Q: What does GGA-PBE give for LiBeB2N3 [Cm]?
A: The theoretical E_g is 3.2 eV.

Q: What does r²SCAN give for CdMgP4Sn2 [I-42m]?
A: The volume per atom is 25 Å³/atom.

Task: estimate the r2SCAN+rVV10 result for rhombohedral barium titanate [R3m].
Answer: crystal density 6.03 g/cm3, energy relative to the most stable decomposition products -49 meV atom⁻¹ and cohesive energy 6.63 eV per atom
In the lab, BaTiO3 (P4mm) shows a density of 6 g/cm³ (300 K).

Task: estimate the HSE result for Li4MgSeS2 [R-3m].
Answer: total magnetic moment per atom 0.0 Bohr magnetons per atom

Q: What does r2SCAN+rVV10 give for CuPt-ordered AlInP2 [R3m]?
A: The maximum eigenvalue of the hole effective-mass tensor is 1.64 m0, the VB1–VB2 splitting at the VBM is 0.00 eV, the minimum energy separation to the next conduction band for states near the CBM is 0.53 eV and the minimum splitting between the top two valence bands near the VBM is 0.00 eV.

Task: estimate the BEEF-vdW result for Li2SrSiO4 [P3121].
Answer: formation energy per atom -2.7 eV per atom

Task: estimate the r2SCAN with spin-orbit coupling result for AuGaTe2 [I-42d].
Answer: E_inv (r2SCAN, negative for inverted bands) -0.32 eV

Q: What does HSE give for Al3AsO6 [P-3]?
A: The theoretical E_g (direct) is 6.03 eV.

Task: estimate the r2SCAN+rVV10 result for zinc telluride [P6422].
Answer: formation energy per atom -0.4 eV per atom
In experiments on ZnTe (F-43m), the formation enthalpy is -119.3 kJ/mol (298 K).

Task: estimate the GGA-PBEsol result for SrPtAs [P213] (wavelength: 633, thickness: 10).
Answer: power reflection coefficient at 633 nm 41 %, negative of the ratio of the real to the imaginary part of the permittivity at 633 nm 0.00, CIELAB lightness 72, a* value -3, b* component in CIE L*a*b* color space 1 and chroma C* 3

Task: estimate the PBE, for the best-conducting or the mean polarisation result for B2 CaCd (wavelength: 250, thickness: 10).
Answer: lowest plasmon energy for the electric field along the most conductive direction or averaged over directions 8.16 eV

Q: What does optB86b-vdW give for HfSe4Ta [P2/m]?
A: The crystal density is 8.08 g/cm3, the energy relative to the most stable decomposition products is 34 meV atom⁻¹ and the electronic density of states at the Fermi level N(E_F) is 0.34 per eV per atom.

Q: What does rev-vdW-DF2 give for As2Pb2Sr [R-3m] (species: O2)?
A: The negative of the reaction energy for O2 uptake is 6.33 eV per molecule and the first-step O2 uptake by mass is 2.5 %.

Task: estimate the r2SCAN+rVV10 result for barium tritelluride [P-421m].
Answer: mean sound velocity (Debye average) 1.97 km s⁻¹, highest acoustic velocity v_max over all propagation directions 3.35 km s⁻¹, lowest elastic wave velocity along any direction 1.25 km s⁻¹, polycrystalline specific acoustic impedance ρv_L 18.6 MRayl and minimum lattice thermal conductivity at 300 K (Cahill model) 0.34 W m⁻¹ K⁻¹

Task: estimate the r²SCAN result for red lead [Pbam].
Answer: volume per atom 17 Å³/atom
When Pb3O4 (P42/mbc) is measured, the volume is 18.20 Å³/atom (293 K, diffraction).

Q: What does r²SCAN give for KLaHg2Se4 [P-3m1]?
A: The ion-clamped dielectric constant (r²SCAN) is 7.57.

Q: What does r²SCAN give for L12 MnNi3 [Pm-3m]?
A: The theoretical E_g is 0.0 eV.
As measured, it has a band gap of 0 eV (ordered fcc, metallic, no gap).

Q: What does strained cells' stresses (r2SCAN+rVV10) give for MgTe2Zn [I-42d] (temperature: 300, carriers: electrons, doping: 19)?
A: The longitudinal (P-wave) modulus fed into AMSET is 68 GPa.

Task: estimate the GGA-PBE result for IrMg3 [P63/mmc].
Answer: crystal density 5.85 g/cm3, energy relative to the most stable decomposition products 16 meV atom⁻¹, cohesive energy 3.27 eV per atom and electronic density of states at the Fermi level N(E_F) 0.37 per eV per atom

Task: estimate the r2SCAN+rVV10 result for Ge2Li2Mg2Te5 [P-3m1].
Answer: formation energy per atom -0.7 eV per atom

Task: estimate the GGA-PBEsol result for PPt3Sn [P4mm].
Answer: crystal density 13.69 g/cm3 and electronic density of states at the Fermi level N(E_F) 0.37 per eV per atom

Task: estimate the HSE result for GaGePSn [R3m].
Answer: volume per atom 25 Å³/atom

Q: What does r2SCAN+rVV10 give for Y2CF2 [P-3m1]?
A: The crystal density is 5.19 g/cm3, the energy relative to the most stable decomposition products is -106 meV atom⁻¹ and the cohesive energy is 6.38 eV per atom.

Task: estimate the r2SCAN+rVV10 result for NaSe3YZn [Cmcm].
Answer: crystal density 4.68 g/cm3, energy relative to the most stable decomposition products 73 meV atom⁻¹ and cohesive energy 4.08 eV per atom